Q: What does PBEsol give for SrZrAu2 (P4/mmm) (remark: without LO-TO splitting)?
A: The top zone-centre optical mode is 157 1/cm.

In experiments on unstrained CaF2 (fluorite, Fm-3m), the highest zone-centre phonon is 320 cm⁻¹ (Raman spectroscopy).
Q: What does AM05 give for cubic calcium fluoride (CaF2) (Fm-3m) (+2.25% [110]/[001] shear strain) (remark: without LO-TO splitting)?
A: The top zone-centre optical mode is 317 1/cm.

Q: What does PBEsol give for monoclinic tungsten tantalum nitride (W3TaN4) (Pm) (remark: without LO-TO splitting)?
A: The top zone-centre optical mode is 752 1/cm.

Q: What does MACE-MPA-0 (machine-learned potential) give for cubic Ba2HoSbO6 (Fm-3m) (remark: not the ground state; without LO-TO splitting)?
A: The top zone-centre optical mode is 718 1/cm.

Task: estimate the r²SCAN result for orthorhombic TaGa intermetallic (Cmcm) (remark: without LO-TO splitting).
Answer: top zone-centre optical mode 302 1/cm

Task: estimate the PBEsol result for orthorhombic Cr2FeAl intermetallic (Pmmm) (-2.4% isotropic strain within the (001) plane) (remark: without LO-TO splitting).
Answer: top zone-centre optical mode 462 1/cm

Q: What does LDA give for SrScZn2Ga2 (P-3m1) (remark: without LO-TO splitting)?
A: The top zone-centre optical mode is 242 1/cm.

Task: estimate the r2SCAN+D3(BJ) result for Ti4SnGeAs2Te4 (I-42m) (at 3 GPa) (remark: without LO-TO splitting).
Answer: top zone-centre optical mode 287 1/cm